{"compound": "tetragonal B4 Cr1 Mn1 Nb4", "space_group": "P4/m, no. 83", "method": "HSE06 hybrid DFT", "density of states within about 0.2 eV of the Fermi energy [states/eV per atom]": 0.198, "Hill-averaged shear modulus GH [GPa]": 220.0, "Young's modulus (Voigt–Reuss–Hill average) [GPa]": 524.5, "elastic modulus C11 [GPa]": 554.5, "elastic modulus C12 [GPa]": 130.3, "elastic modulus C13 [GPa]": 160.7}
{"compound": "monoclinic Co1 N2 O8 Sr2", "space_group": "C2/m, no. 12", "method": "MACE-MPA-0 (machine-learned potential)", "Hill-averaged shear modulus GH [GPa]": 18.85, "Young's modulus (Voigt–Reuss–Hill average) [GPa]": 51.04, "Poisson's ratio (Voigt–Reuss–Hill average)": 0.354, "longitudinal acoustic velocity (polycrystalline average) [km/s]": 4.782, "transverse elastic wave velocity in the polycrystal [km/s]": 2.274, "θD from elastic constants [K]": 318.5}
{"compound": "YUBi2", "space_group": "P4/mmm", "method": "DFT (PBEsol)", "remark": "without LO-TO splitting", "highest-frequency Γ mode without LO–TO splitting [1/cm]": 157}
{"compound": "monoclinic C10H8N2S2", "space_group": "P21/c, no. 14", "system": "at 3 GPa", "method": "r2SCAN+D3(BJ)-ATM", "atomic volume [Å3/atom]": 9, "experiment": "C10H8N2S2 (P21/c) at ambient pressure: volume 10.94 Å³/atom (153 K, diffraction)"}
{"compound": "RuAgCu2", "space_group": "P2/m", "method": "PBEsol+SOC", "density of states within about 0.2 eV of the Fermi energy [states/eV per atom]": 0.448}
{"compound": "tetragonal AgSbSe2 (silver antimony diselenide)", "space_group": "P4mm, no. 99", "method": "PBEsol+D3", "density of states within about 0.4 eV of the Fermi energy [states/eV per atom]": 0.295}
{"compound": "trigonal Bi1 H1 Sr1 Zn1", "space_group": "P3m1, no. 156", "method": "r2SCAN meta-GGA", "bulk modulus [GPa]": 43}
{"compound": "AlBiO3", "space_group": "C2/m", "method": "r2SCAN meta-GGA", "remark": "doubtful: two programs disagree under PBEsol", "hole effective mass (harmonic mean over directions) [mₑ]": 1.777}
{"compound": "Sr2CdH6", "space_group": "I4/mmm", "method": "DFT-LDA", "atomic volume [Å3/atom]": 12}
{"compound": "triclinic As1 Bi1 O5 Pb1", "space_group": "P-1, no. 2", "method": "r2SCAN meta-GGA", "transverse elastic wave velocity in the polycrystal [km/s]": 1.771, "θD from elastic constants [K]": 230.9}
{"compound": "MgAg2GeSe4", "space_group": "Ama2", "method": "BEEF-vdW", "density of states within about 0.4 eV of the Fermi energy [states/eV per atom]": 0.406}
{"compound": "monoclinic C18H8Se4", "space_group": "P21/c, no. 14", "method": "r2SCAN+D3(BJ)", "atomic volume [Å3/atom]": 13}
{"compound": "cubic O6 Pb1 Ru1 Ti2", "space_group": "Fm-3m, no. 225", "system": "at 8 GPa", "method": "optB86b-vdW", "density of states within about 0.2 eV of the Fermi energy [states/eV per atom]": 0.355, "near-EF spin polarization [%]": -99.99, "maximum local spin moment [μB]": 3.311}
{"compound": "orthorhombic ordered Nb2WSi1.5Ge0.5", "space_group": "Imma, no. 74", "method": "HISS", "calculated bandgap energy [eV]": 0.0}
{"compound": "trigonal In3 Pd2", "space_group": "P-3m1, no. 164", "system": "biaxial ε∥ = +2.4%, (0001) plane", "method": "HSEsol", "density of states within about 0.2 eV of the Fermi energy [states/eV per atom]": 0.257}
{"compound": "trigonal Pt3 S5 Se5 Sn2", "space_group": "P3m1, no. 156", "system": "at 2 GPa", "method": "r2SCAN+D3(BJ)", "lattice parameter a [Å]": 3.668, "unit-cell edge length c [Å]": 26.54, "density [g/cm3]": 7.400, "mean distance to the closest neighbouring atom [Å]": 2.509, "shortest center-to-vertex distance in the S coordination polyhedron [Å]": 2.420, "longest S–X distance (X = first-shell neighbor) [Å]": 2.576}